r2SCAN meta-GGA predicts that the (101) facet of tetragonal Sc<sub>5</sub>CoAg<sub>4</sub> (space group P4/mmm) (9.6 Å thick layer) has a density of states within about 0.2 eV of the Fermi level of 0.782 states/eV per atom, a spin polarisation near the Fermi level of -3.47 % and a largest spin moment on one atom of 1.347 μB. r2SCAN+D3(BJ) predicts that a sheet of Ta5S8 (space group C2/m) (2 layers) has a mean distance to the nearest neighbour of 2.450 Å, a height between the outermost atoms of 22.02 Å and a mean spacing of the layers of 12.47 Å. DFT-LDA predicts that a sheet of ZnBi2F12 (space group P-1) (1 layer) has a calculated smallest direct gap of 2.332 eV. DFT (PBEsol) predicts that rhombohedral Co<sub>4</sub>Cu (space group R-3m) has a bulk modulus of 223 GPa. HSE06+D3 predicts that a 2D sheet of monoclinic HfTiS<sub>2</sub>Se<sub>2</sub> (space group C2/m) (1 monolayer) has an ionization potential of 6.04 eV. HSE06+D3(BJ) predicts that monoclinic WReS<sub>2</sub>Te<sub>2</sub> (space group Cm) has an energy of formation of -0.43 eV per atom. PET-MAD-S 1.6 (machine-learned potential) predicts that RuY2F2 (space group #139) has a lowest optical phonon at the zone centre (negative if imaginary) of 101.7 cm⁻¹. HSE06 hybrid DFT predicts that tetragonal Cu<sub>2</sub>CdGeSe<sub>4</sub> (remark: doubtful: it includes the strain energy of another functional's geometry) has an energy of formation of -0.47 eV per atom. HISS gives the (110) surface of Ti5Rh4Pd (space group P4/mmm) (8.2 Å film) a density of states within about 0.2 eV of the Fermi level of 0.587 states/eV per atom. SevenNet-0 (machine-learned potential) gives monoclinic Co<sub>2</sub>RhPd<sub>12</sub> (space group C2/m) a shear modulus (Hill average) of 49.36 GPa, a Young's modulus (Hill average) of 134.8 GPa, a highest zone-centre vibration of the computed cell of 205.0 cm⁻¹, an energy of mixing from RhPd4 and CoPd4 in the R-3m structure of 2.597 meV/atom, a Poisson's ratio (Hill average) of 0.365 and a longitudinal speed of sound in a polycrystal of 4.567 km/s. r2SCAN meta-GGA predicts that a neutral In vacancy (11-fold site) in ZrIrIn5 (space group P4/mmm) (28-atom cell) has a mean outward shift of the defect site's first shell of neighbours of -0.085 Å and a largest shift of a host atom of 0.542 Å. DFT (PBEsol) predicts that the (100) facet of tetragonal Ca<sub>4</sub>BiTe<sub>2</sub>Br (space group I4/mmm) (15.7 Å thick layer) has an ionization potential of 4.02 eV. r2SCAN meta-GGA predicts that In8Ge2Sb4SeS (space group Amm2) has a mean distance from S to its 4 nearest neighbours of 2.709 Å. HSE06 hybrid DFT predicts that the (100) facet of orthorhombic Ca<sub>2</sub>Pb (space group Pnma) (11.0 Å thick layer) has a calculated band gap of 0.63 eV. Experimentally, bulk Ca2Pb (Pnma) has a band gap of 0.46 eV (temperature dependence of resistivity). DFT-LDA gives a neutral H interstitial in Pt3Ag5 (space group R-3m) (32-atom cell) a density of states within about 0.4 eV of the Fermi level of 0.408 states/eV per atom. MACE-MPA-0 (machine-learned potential) predicts that the (010) surface of ZrTiPt2Si2 (space group Pmc21) (22.3 Å film) has a surface energy of 2.05 J/m².